Task: estimate the PBEsol result for Pb2BiTaO6 (Amm2).
Answer: unit cell dimension a 8.067 Å, length of lattice vector b 6.326 Å, lattice constant c 6.524 Å, theoretical density 8.981 g/cm³, mean nearest-neighbour distance 2.068 Å and smallest first-neighbour distance of tantalum 1.849 Å

Q: What does PBEsol give for La2NiZnO6 (R-3) (+3% uniaxial strain along [0001])?
A: The frequency of the lowest Γ-point optical mode (negative values denote imaginary frequencies) is -65.55 1/cm.

Task: estimate the HSE06 result for magnesium tin nitride (R3m).
Answer: computed electronic band gap 0.71 eV
As measured, MgSnN2 (alloy, Fm-3m) has a band gap of 2.3 eV.

Task: estimate the PET-OMat-S (machine-learned potential) result for ordered Ta0.5Nb0.5Bi (Cm).
Answer: K_0 110 GPa